{"formula": "alpha-WO₃", "sg": "P4/nmm", "xc": "DFT (PBE)", "theoretical minimum direct energy gap [eV]": 0.592, "measured": "WO3 (P21/c): smallest direct gap 3.5 eV (direct optical gap, photoelectrochemical)"}
{"formula": "tantalum zirconium selenide TaZrSe₂", "sg": "P6̄m2", "xc": "SevenNet-0 (machine-learned potential)", "c44 [GPa]": 14.36, "isotropic Poisson ratio (VRH)": 0.340, "v_L (polycrystal) [km s⁻¹]": 3.865, "transverse wave speed c_T in a polycrystalline solid [km s⁻¹]": 1.903, "elastic Debye temperature θ_D [K]": 224.7}
{"formula": "B₂NP", "sg": "P3m1", "case": "+1% [0001] uniaxial strain", "xc": "GW (G0W0 from PBE)", "theoretical bandgap energy [eV]": 1.1}
{"formula": "MnOsPtGa", "sg": "R3m", "case": "+1.5% uniaxial strain along [0001]", "xc": "DFT (PBE)", "atomic volume [Å3/atom]": 14}
{"formula": "hafnium vanadium selenide HfVSe₄", "case": "two-dimensional (2D) nanosheet, uniaxially strained by +1% along a shortest lattice vector", "xc": "DFT (PBEsol)", "density of electronic states g(E) within roughly 0.2 eV on either side of the Fermi level [states/eV per atom]": 0.475, "spin polarization near E_F [%]": 76.37, "largest atomic spin magnetic moment [Bohr magnetons]": 1.139, "energy difference ΔE with respect to the unstrained lattice [meV/atom]": 0.696, "uniaxial membrane stress (negative in compression) [N/m]": 0.644}
{"formula": "Ti", "sg": "P6/mmm", "case": "+0.5% [112̄0] uniaxial strain", "xc": "DFT (PBE)", "lattice constant c [Å]": 2.830, "density ρ [g/cm^3]": 4.624, "mean distance to the closest neighbouring atom [Å]": 2.702, "shortest bond length from Ti to its first coordination sphere [Å]": 2.638, "largest Ti–ligand distance in the first coordination shell [Å]": 3.006, "avg. transverse strain ε_T [%]": -0.128, "measured": "unstrained Ti (P63/mmc): density 4.5 g/cm³ (wire); unstrained Ti (ω, hP2, P6/mmm): a = 4.625, c = 2.813 Å (metastable, decompressed)"}
{"formula": "cadmium zinc oxide CdZn₃O₄", "sg": "Cm", "case": "+2% [100] uniaxial strain", "xc": "GW (G0W0 from PBE)", "theoretical bandgap energy [eV]": 1.0, "measured": "CdZn3O4 (alloy, P63mc): band gap 2.46 eV (film, near-band-edge luminescence)"}
{"formula": "Sn₂GeSeTe₂", "sg": "P3m1", "xc": "DFT (LDA)", "formation energy from the elements [eV atom⁻¹]": -0.2}
{"formula": "zirconium titanium nitride ZrTiN₂", "sg": "R3̄m", "xc": "DFT (r2SCAN)", "remark": "doubtful: it includes the strain energy of another functional's geometry", "formation energy from the elements [eV atom⁻¹]": -1.9}
{"formula": "Sr14Fe3As12", "sg": "R3", "xc": "DFT (PBE)", "atomic volume [Å3/atom]": 29}
{"formula": "wurtzite AlN", "sg": "P63mc", "case": "+2% uniaxial strain along [11-20]", "xc": "DFT (PBE)", "remark": "without LO-TO splitting", "maximum zone-center phonon frequency (no LO-TO splitting) [cm^-1]": 702, "measured": "AlN (F-43m): highest zone-centre phonon 646 cm⁻¹ (film, infrared spectroscopic ellipsometry)"}
{"formula": "gallium aluminum phosphide Ga₄AlP₅", "sg": "I4̄m2", "xc": "DFT (PBE)", "frequency of the lowest Γ-point optical mode (negative values denote imaginary frequencies) [cm^-1]": 76.67, "average high-frequency dielectric constant": 10.05, "static refractive index n(0) averaged over directions": 3.171}
{"formula": "cadmium mercury sulfide CdHgS₂", "sg": "P4̄m2", "xc": "r2SCAN+D4", "reciprocal of the direction-averaged inverse hole effective mass [m_e]": 0.198}
{"formula": "strontium lanthanum tantalum arsenide Sr₂LaTaAs₄", "sg": "C2/m", "case": "+0.5% [010] uniaxial strain", "xc": "PET-MAD-S 1.6 (machine-learned potential)", "atomic volume [Å3/atom]": 26}
{"formula": "corundum-type In2O3", "sg": "R-3c", "xc": "DFT (PBEsol)", "frequency of the lowest Γ-point optical mode (negative values denote imaginary frequencies) [cm^-1]": 121.7}
{"formula": "cobalt nickel silicide Co₃NiSi₈", "sg": "R3̄m", "case": "+1% [112̄0] uniaxial strain", "xc": "PET-OMAD-S (machine-learned potential)", "energy difference ΔE with respect to the unstrained lattice [meV/atom]": 0.886, "uniaxial normal stress (compression negative) [GPa]": 2.260}
{"formula": "Ge₃Sn", "sg": "P4̄m2", "xc": "DFT (PBE)", "c33 [GPa]": 84.88, "c44 [GPa]": 41.64, "isotropic Poisson ratio (VRH)": 0.228, "theoretical Vickers hardness (H_v, empirical model) [GPa]": 5.110, "v_L (polycrystal) [km s⁻¹]": 4.302, "transverse wave speed c_T in a polycrystalline solid [km s⁻¹]": 2.552}
{"formula": "MoSeTe", "sg": "P3m1", "xc": "optB88-vdW", "remark": "doubtful: it includes the strain energy of another functional's geometry", "relative energy vs. the P6̄m2 ordering with 0% heteroatomic pairs [meV/atom]": -3.409}
{"formula": "Ag-Cu-In compound AgCuIn", "sg": "P3m1", "xc": "DFT (PBE)", "atomic volume [Å3/atom]": 18}
{"formula": "Ge₂HfTiO₆", "sg": "P4/mmm", "xc": "DFT (LDA)", "theoretical bandgap energy [eV]": 1.1}
{"formula": "In₂Ga₂P₃Sb", "sg": "P3m1", "xc": "GFN1-xTB (tight binding)", "atomic volume [Å3/atom]": 26}
{"formula": "tungsten molybdenum silicide W₂MoSi₆", "sg": "C2/m", "xc": "DFT (PBE)", "density of electronic states g(E) within roughly 0.2 eV on either side of the Fermi level [states/eV per atom]": 0.088}
{"formula": "Rb₄Si₂GeCS₂", "sg": "Cm", "xc": "GLLB-SC", "electron effective mass m* [m_e]": 0.80}
{"formula": "lanthanum manganese oxide La₂Mn₂O₇", "sg": "Fd3̄m", "xc": "DFT (PBEsol)", "largest atomic spin magnetic moment [Bohr magnetons]": 2.474, "isotropic Poisson ratio (VRH)": 0.294, "v_L (polycrystal) [km s⁻¹]": 7.013, "transverse wave speed c_T in a polycrystalline solid [km s⁻¹]": 3.785, "elastic Debye temperature θ_D [K]": 548.8}